Simulation summary

When L12 CrPd3 (Pm-3m) (+6.75% shear strain between [110] and [001]) is calculated with mBEEF (remark: not the ground state), the density of states within about 0.2 eV of the Fermi level is 1.161 states/eV per atom, the mean Fermi velocity is 2.954 10⁵ m/s, the spin polarisation near the Fermi level is 37.52 %, the largest spin moment on one atom is 3.446 μB, the energy relative to the unstrained cell is 13.30 meV/atom and the shear stress is 5.327 GPa.
When SrIrGa$_3$ (#107) is calculated with SCAN, the density of states within about 0.2 eV of the Fermi level is 0.471 states/eV per atom.
When Mn$_5$Fe (#189) is calculated with optB88-vdW, the density of states within about 0.2 eV of the Fermi level is 1.291 states/eV per atom.
When BaLa$_2$Ag$_3$ (#123) is calculated with HSE06, the density of states within about 0.2 eV of the Fermi level is 0.765 states/eV per atom, the shear modulus (Hill average) is 16.14 GPa, the Young's modulus (Hill average) is 42.39 GPa, the elastic constant C11 is 54.54 GPa, the elastic constant C12 is 28.33 GPa and the elastic constant C13 is 28.29 GPa.
When CaCu4In (F-43m) (-0.75% uniaxial strain along [001]) is calculated with r2SCAN, the density of states within about 0.2 eV of the Fermi level is 0.452 states/eV per atom, the energy relative to the unstrained cell is 0.286 meV/atom and the uniaxial stress, positive in tension is -0.748 GPa.
We ran PBEsol on LaAuSi2 (R-3m) and found that its density of states within about 0.2 eV of the Fermi level is 0.204 states/eV per atom, its mean Fermi velocity is 4.735 10⁵ m/s, its shear modulus (Hill average) is 43.71 GPa, its Young's modulus (Hill average) is 114.8 GPa, its elastic constant C11 is 182.4 GPa and its elastic constant C12 is 74.93 GPa.
When Ti2NbV2Fe (C2/m) (-1.5% biaxial strain in the (100) plane) is calculated with LDA (remark: doubtful: the average over energy may be far from the value at the Fermi level itself, and can even change the other way), the density of states within about 0.2 eV of the Fermi level is 0.895 states/eV per atom.
When Mn$_3$Rh (#221) is calculated with TASK, the density of states within about 0.2 eV of the Fermi level is 1.305 states/eV per atom and the mean Fermi velocity is 3.527 10⁵ m/s.
We ran TM on Sc4PSe3 (Pm-3m) (+2% biaxial strain in the (111) plane, other dimensions held) and found that its density of states within about 0.2 eV of the Fermi level is 0.498 states/eV per atom, its energy relative to the unstrained cell is 8.821 meV/atom and its mean in-plane stress, positive in tension is 3.778 GPa.
When Zr$_2$RuSi$_2$ (#71) is calculated with r2SCAN+SOC, the density of states within about 0.2 eV of the Fermi level is 0.517 states/eV per atom.
We ran r2SCAN on face-centered cubic gold and found that its density of states within about 0.2 eV of the Fermi level is 0.270 states/eV per atom, its mean Fermi velocity is 14.27 10⁵ m/s, its Drude plasma energy (mean over directions) is 9.134 eV and its resistivity times mean free path, ρλ (mean over directions) is 8.525 10⁻¹⁶ Ω m². When Au (Fm-3m) is measured, the plasma energy is 8.45 eV (Drude fit to optical data).
We ran mBEEF on Sc$_2$TaRu$_3$Si$_3$ (#38) and found that its density of states within about 0.2 eV of the Fermi level is 0.409 states/eV per atom.
We ran r2SCAN on YScNi$_4$Ga$_2$ (#187) and found that its density of states within about 0.2 eV of the Fermi level is 0.613 states/eV per atom.
We ran SCAN on Mg$_6$RhIn$_2$ (#189) and found that its density of states within about 0.2 eV of the Fermi level is 0.322 states/eV per atom.
We ran PBEsol on AuIn$_2$ (#123) (on the lattice of PdIn2) and found that its density of states within about 0.2 eV of the Fermi level is 0.273 states/eV per atom, its Drude plasma energy (mean over directions) is 6.858 eV, its Drude plasma energy (in the basal plane) is 7.310 eV, its Drude plasma energy (along c) is 5.848 eV, its resistivity times mean free path, ρλ (mean over directions) is 12.99 10⁻¹⁶ Ω m² and its resistivity times mean free path, ρλ (in the basal plane) is 11.74 10⁻¹⁶ Ω m².
We ran HSE06+D3(BJ) on 1T-NbTe2 (P-3m1) (+0.75% uniaxial strain along [11-20]) and found that its density of states within about 0.2 eV of the Fermi level is 0.496 states/eV per atom, its mean Fermi velocity is 5.847 10⁵ m/s, its energy relative to the unstrained cell is 0.412 meV/atom and its uniaxial stress, positive in tension is 0.805 GPa.